WC predicts that neutral antisite Si on the Zr sublattice (Si_{Zr}) (site 2 of 2) in tetragonal Zr2GeSiO8 [I-4] (relative to the pure elements, supercell of 24 atoms) (remark: doubtful: it includes the strain energy of another functional's geometry) has a formation energy of 5.79 eV. PBE+D4 predicts that a neutral vacant S site (Va_{S}) in trigonal In4Se3S [P3m1] (relative to the pure elements, supercell of 32 atoms) (remark: doubtful: it includes the strain energy of another functional's geometry) has a formation energy of 2.56 eV. PBEsol predicts that trigonal PdNiIn3 (11-20) [P3m1] (6.7 Å thick film) has a work function of 4.42 eV. SevenNet-0 (machine-learned potential) predicts that a neutral vacant N site (Va_{N}) (next to 2 Ge and 2 Si) in orthorhombic GeSi2N4 [Imma] (relative to the pure elements, supercell of 28 atoms) has a formation energy of 3.22 eV. PBEsol predicts that tetragonal Nb3B2 (100) [P4/mbm] (12.3 Å thick film) has a density of states within about 0.2 eV of the Fermi level of 0.512 states/eV per atom. In experiments on CuAlCr4S8 (orthorhombic distorted breathing pyrochlore, Imm2), the ordered moment is 2.2 μB (for Cr, 2 K, powder neutron diffraction). B3LYP gives tetragonal CuAlCr4S8 [I-4m2] a calculated widest gap near the Fermi level of 1.856 eV, a calculated gap between filled and empty levels of 1.856 eV and a largest spin moment on one atom of 2.786 μB. PBE gives the (100) surface of PdNiGe2 [Pmn21] (3.6 Å film) a density of states within about 0.2 eV of the Fermi level of 0.547 states/eV per atom. PBEsol predicts that rhombohedral Li2TaNbO6 [R3] has a lattice constant a of 5.136 Å, a lattice constant c of 13.80 Å, a density of 6.064 g/cm³, a mean distance to the nearest neighbour of 1.928 Å and a mean distance from Ta to its 6 nearest neighbours of 1.993 Å. PBEsol predicts that orthorhombic ZrTiSi2 (010) [Pmc2_1] (10.3 Å thick film) has a density of states within about 0.2 eV of the Fermi level of 0.718 states/eV per atom. r2SCAN+rVV10 predicts that Zn at the B position in zinc-blende BN (1 in 27) has a substitution energy of 7.30 eV. r2SCAN predicts that AuCu3-type LuGa3 (111) (9.6 Å thick film) (remark: doubtful) has a shortest distance between two atoms of 2.806 Å. In the lab, Hf (P63/mmc) shows a work function of 3.53 eV (thermal work function, thermionic). PBE gives the (11-20) surface of hcp Hf [P63/mmc] (9.6 Å film) a work function of 3.18 eV. PET-OMat-S+D3(BJ) (machine-learned potential) predicts that a freestanding sheet of AlIn3Ga2Se6 (remark: doubtful: the cell and its end members may not have kept one structure) has an energy of mixing from AlGa5Se6 and AlIn5Se6 as such sheets of 3.83 meV/atom. TPSS predicts that neutral interstitial Li (Li_{i}) in triclinic ZrTi3O8 [P1] (relative to the pure elements, supercell of 24 atoms) (remark: doubtful: it includes the strain energy of another functional's geometry) has a formation energy of -0.43 eV. PBEsol gives Sn on the Sb site (Sn_{Sb}) (4-fold site) in rhombohedral Ni2AuAlSb2 [R3m] (1/8 substitution) a substitution energy of -0.05 eV. PBE predicts that rhombohedral La2AlGaO6 [R-3] has a bulk modulus of 171 GPa.